DFT results

Ba2In2O5 (Pmm2, #25), neutral H in an interstitial position, 36-atom cell by DFT (PBEsol) (remark: doubtful) → computed maximum gap around the Fermi energy 0.471 eV; vs observed: Ba2In2O5 (Ima2): optical gap 2.94 eV (at an unstated temperature, by diffuse reflectance spectroscopy, on a polycrystal)
Sc4GeS3 (I4/mmm), (100) surface, 13.1 Å film by HSE06 hybrid DFT → work function Φ 3.0 eV